DFT results

When A15 trichromium silicide is calculated with rev-vdW-DF2, the polycrystalline shear modulus G is 157 GPa, the effective isotropic Young modulus Y is 390 GPa, the polycrystalline Poisson's ratio ν is 0.245, the second-order elastic constant C11 is 494 GPa, the second-order elastic constant C12 is 135 GPa and the second-order elastic constant C13 is 135 GPa. In experiments on it, the shear modulus is 137 GPa, the Young's modulus is 342 GPa (single crystal, Voigt-Reuss mean of ultrasonic elastic constants), the Poisson's ratio is 0.286, the C11 is 416 GPa and the C12 is 98.7 GPa. We ran BLYP on rock-salt BaS (Fm-3m) and found that its polycrystalline shear modulus G is 23.3 GPa, its effective isotropic Young modulus Y is 58.1 GPa, its polycrystalline Poisson's ratio ν is 0.244, its second-order elastic constant C11 is 78.7 GPa, its second-order elastic constant C12 is 17.4 GPa and its second-order elastic constant C13 is 17.4 GPa. We ran B3LYP on akimotoite (MgSiO3) (R-3) and found that its polycrystalline shear modulus G is 126 GPa, its effective isotropic Young modulus Y is 313 GPa, its polycrystalline Poisson's ratio ν is 0.243, its second-order elastic constant C11 is 453 GPa, its second-order elastic constant C12 is 149 GPa and its second-order elastic constant C13 is 72.0 GPa. When MgSiO3 (R-3) is measured, the shear modulus is 131 GPa (single crystal, Brillouin spectroscopy), the Poisson's ratio is 0.24 (akimotoite), the C11 is 472 GPa (ilmenite structure, 298 K), the C12 is 168 GPa (ilmenite structure, 298 K) and the C13 is 70 GPa (ilmenite, single crystal). When MgSiO3 (phase not stated) is measured, the Young's modulus is 90 GPa (ceramic). When zinc-blende ZnS is calculated with PBE, the polycrystalline shear modulus G is 33.3 GPa, the effective isotropic Young modulus Y is 86.1 GPa, the polycrystalline Poisson's ratio ν is 0.293, the second-order elastic constant C11 is 96.8 GPa, the second-order elastic constant C12 is 55.7 GPa and the second-order elastic constant C13 is 55.7 GPa. As measured, it has a shear modulus of 31.5 GPa (sphalerite, 298 K), a Young's modulus of 74.5 GPa (Cleartran), a Poisson's ratio of 0.29 (sphalerite, CVD material), a C11 of 104.6 GPa (zincblende, 300 K) and a C12 of 65.34 GPa (β, single crystal). When fluorite ceria is calculated with vdW-DF2, the polycrystalline shear modulus G is 63.3 GPa, the effective isotropic Young modulus Y is 167 GPa, the polycrystalline Poisson's ratio ν is 0.319, the second-order elastic constant C11 is 295 GPa, the second-order elastic constant C12 is 83.5 GPa and the second-order elastic constant C13 is 83.5 GPa. When it is measured, the shear modulus is 82.7 GPa (cubic fluorite, ceramic, ultrasonic shear sound speed and XRD density), the Young's modulus is 200 GPa (ceramic, 297 K), the Poisson's ratio is 0.3 (fluorite), the C11 is 403 GPa (Brillouin scattering) and the C12 is 105 GPa (Brillouin scattering). We ran r2SCAN0 on wolframite indium tantalate and found that its polycrystalline shear modulus G is 83.0 GPa, its effective isotropic Young modulus Y is 220 GPa, its polycrystalline Poisson's ratio ν is 0.322, its second-order elastic constant C11 is 298 GPa, its second-order elastic constant C12 is 170 GPa and its second-order elastic constant C13 is 171 GPa. When zirconium dodecaboride (ZrB12) (Fm-3m) is calculated with vdW-DF3-opt2, the polycrystalline shear modulus G is 207 GPa, the effective isotropic Young modulus Y is 481 GPa, the polycrystalline Poisson's ratio ν is 0.161, the second-order elastic constant C11 is 440 GPa, the second-order elastic constant C12 is 135 GPa and the second-order elastic constant C13 is 135 GPa. Measurements on it find a C11 of 443 GPa (low-temperature measurement) and a C12 of 129 GPa (low-temperature measurement). We ran r2SCAN+D4 on pyrite iron disulfide (Pa-3) and found that its polycrystalline shear modulus G is 149 GPa, its effective isotropic Young modulus Y is 342 GPa, its polycrystalline Poisson's ratio ν is 0.146, its second-order elastic constant C11 is 421 GPa, its second-order elastic constant C12 is 31.0 GPa and its second-order elastic constant C13 is 31.0 GPa. In the lab, FeS2 (Pa-3) shows a shear modulus of 132.5 GPa (pyrite), a Young's modulus of 286.8 GPa (pyrite, 298 K, average value), a Poisson's ratio of 0.15 (pyrite, isotropic polycrystalline average), a C11 of 385.4 GPa (pyrite, single crystal, 301 K) and a C12 of 31 GPa (single crystal, ultrasonic). We ran r2SCAN+D4 on NbN (Fm-3m) and found that its polycrystalline shear modulus G is 135 GPa, its effective isotropic Young modulus Y is 356 GPa, its polycrystalline Poisson's ratio ν is 0.320, its second-order elastic constant C11 is 719 GPa, its second-order elastic constant C12 is 135 GPa and its second-order elastic constant C13 is 135 GPa. As measured, it has a shear modulus of 165 GPa (Voigt average of elastic constants measured by neutron scattering), a Young's modulus of 400 GPa (sound velocity), a Poisson's ratio of 0.26 (sound velocity), a C11 of 608 GPa (295 K, neutron scattering) and a C12 of 134 GPa (295 K, neutron scattering). We ran AM05 on B1 lead sulfide and found that its polycrystalline shear modulus G is 32.7 GPa, its effective isotropic Young modulus Y is 82.6 GPa, its polycrystalline Poisson's ratio ν is 0.263, its second-order elastic constant C11 is 142 GPa, its second-order elastic constant C12 is 15.8 GPa and its second-order elastic constant C13 is 15.8 GPa. Experiment gives it a shear modulus of 31.9 GPa (galena, 298 K, Voigt-Reuss-Hill average), a Young's modulus of 84 GPa (cubic, 293 K, polycrystal average from single-crystal data), a Poisson's ratio of 0.28 (rock salt, ultrasonic sound velocity), a C11 of 127 GPa (rock salt, 300 K) and a C12 of 28.9 GPa (galena, 298 K). When cubic rubidium borohydride (F-43m) is calculated with PBE0, the polycrystalline shear modulus G is 7.67 GPa, the effective isotropic Young modulus Y is 19.1 GPa, the polycrystalline Poisson's ratio ν is 0.248, the second-order elastic constant C11 is 28.6 GPa, the second-order elastic constant C12 is 4.7 GPa and the second-order elastic constant C13 is 4.7 GPa. We ran PBE on rock-salt chromium nitride and found that its polycrystalline shear modulus G is 153 GPa, its effective isotropic Young modulus Y is 381 GPa and its polycrystalline Poisson's ratio ν is 0.247. Experiment gives CrN (Fm-3m) a Young's modulus of 400 GPa (298 K). Experiment gives CrN (Fm-3m) a Poisson's ratio of 0.22 (film). We ran rev-vdW-DF2 on terbium iron garnet (Tb3Fe5O12) and found that its polycrystalline shear modulus G is 69.0 GPa, its effective isotropic Young modulus Y is 181 GPa, its polycrystalline Poisson's ratio ν is 0.308, its second-order elastic constant C11 is 251 GPa, its second-order elastic constant C12 is 110 GPa and its second-order elastic constant C13 is 110 GPa. We ran PBEsol on face-centered cubic iridium and found that its polycrystalline shear modulus G is 243 GPa, its effective isotropic Young modulus Y is 604 GPa, its polycrystalline Poisson's ratio ν is 0.241, its second-order elastic constant C11 is 647 GPa, its second-order elastic constant C12 is 260 GPa and its second-order elastic constant C13 is 260 GPa. Experimentally, it has a shear modulus of 214 GPa, a Young's modulus of 530 GPa (fcc, 298 K, annealed), a Poisson's ratio of 0.26 (fcc, 293 K), a C11 of 600 GPa (single crystal, 294 K) and a C12 of 242 GPa (single crystal, 300 K). When Cs2W3O9(TeO3) (P6_3) is calculated with AM05, the polycrystalline shear modulus G is 24.3 GPa, the effective isotropic Young modulus Y is 62.3 GPa, the polycrystalline Poisson's ratio ν is 0.281, the second-order elastic constant C11 is 150 GPa, the second-order elastic constant C12 is 57.8 GPa and the second-order elastic constant C13 is 22.6 GPa. We ran vdW-DF2 on BeAlSiO4(OH) (P21/c) and found that its polycrystalline shear modulus G is 90.5 GPa, its effective isotropic Young modulus Y is 224 GPa, its polycrystalline Poisson's ratio ν is 0.236, its second-order elastic constant C11 is 262 GPa, its second-order elastic constant C12 is 74.6 GPa and its second-order elastic constant C13 is 93.9 GPa. When α-cobalt orthosilicate is calculated with B3LYP, the polycrystalline shear modulus G is 54.3 GPa, the effective isotropic Young modulus Y is 144 GPa, the polycrystalline Poisson's ratio ν is 0.326, the second-order elastic constant C11 is 189 GPa, the second-order elastic constant C12 is 94.1 GPa and the second-order elastic constant C13 is 89.3 GPa. Measurements on Co2SiO4 (Pnma) find a shear modulus of 62 GPa (olivine, single crystal, 298 K, Hill average of single-crystal constants, resonance) and a Poisson's ratio of 0.317 (300 K, isotropic aggregate average, from elastic constants). When chalcopyrite copper indium diselenide (I-42d) is calculated with revPBE, the polycrystalline shear modulus G is 21.1 GPa, the effective isotropic Young modulus Y is 55.2 GPa, the polycrystalline Poisson's ratio ν is 0.308, the second-order elastic constant C11 is 64.7 GPa, the second-order elastic constant C12 is 39.4 GPa and the second-order elastic constant C13 is 39.5 GPa. In experiments on it, the shear modulus is 21.81 GPa (polycrystal, 295 K, from pulse-echo speeds of sound), the Young's modulus is 68.8 GPa (chalcopyrite, ultrasound) and the Poisson's ratio is 0.35 (polycrystal, 295 K, from pulse-echo speeds of sound). We ran MS2 on lakargiite (calcium zirconate) and found that its polycrystalline shear modulus G is 91.8 GPa, its effective isotropic Young modulus Y is 231 GPa, its polycrystalline Poisson's ratio ν is 0.260, its second-order elastic constant C11 is 306 GPa, its second-order elastic constant C12 is 89.6 GPa and its second-order elastic constant C13 is 116 GPa. Measurements on it find a Young's modulus of 180 GPa (ceramic). We ran PBE on orthorhombic gadolinium aluminate and found that its polycrystalline shear modulus G is 108 GPa, its effective isotropic Young modulus Y is 270 GPa, its polycrystalline Poisson's ratio ν is 0.254, its second-order elastic constant C11 is 273 GPa, its second-order elastic constant C12 is 118 GPa and its second-order elastic constant C13 is 111 GPa. Experimentally, it has a shear modulus of 120 GPa (perovskite, isotropic aggregate value). We ran BEEF-vdW on CdI2-type cobalt(II) bromide and found that its polycrystalline shear modulus G is 7.98 GPa, its effective isotropic Young modulus Y is 20.7 GPa, its polycrystalline Poisson's ratio ν is 0.296, its second-order elastic constant C11 is 52.3 GPa, its second-order elastic constant C12 is 20.5 GPa and its second-order elastic constant C13 is 5.4 GPa. When hcp magnesium is calculated with AM05, the polycrystalline shear modulus G is 19.4 GPa, the effective isotropic Young modulus Y is 49.7 GPa, the polycrystalline Poisson's ratio ν is 0.280, the second-order elastic constant C11 is 64.8 GPa, the second-order elastic constant C12 is 30.1 GPa and the second-order elastic constant C13 is 20.1 GPa. When it is measured, the shear modulus is 16.6 GPa (hcp), the Young's modulus is 44.7 GPa (isotropic), the Poisson's ratio is 0.28 (hcp), the C11 is 59.4 GPa (single crystal, 298 K), the C12 is 25.7 GPa (hexagonal, single crystal, 298 K) and the C13 is 21.57 GPa (hcp, single crystal, 298 K, adiabatic). When calcium metagermanate perovskite (Pnma) is calculated with vdW-DF2, the polycrystalline shear modulus G is 88.5 GPa, the effective isotropic Young modulus Y is 220 GPa, the polycrystalline Poisson's ratio ν is 0.243, the second-order elastic constant C11 is 249 GPa, the second-order elastic constant C12 is 88.2 GPa and the second-order elastic constant C13 is 81.6 GPa. When it is measured, the shear modulus is 109.5 GPa (ultrasonic interferometry with synchrotron X-rays). We ran AM05 on boron carbide (B4C) (Cm) and found that its polycrystalline shear modulus G is 197 GPa, its effective isotropic Young modulus Y is 465 GPa and its polycrystalline Poisson's ratio ν is 0.182. Experimentally, B4C (R-3m) has a shear modulus of 197.3 GPa (ceramic, 298 K, ultrasonic), a Young's modulus of 440 GPa (ceramic, density 2.51 g/cm3) and a Poisson's ratio of 0.17 (298 K).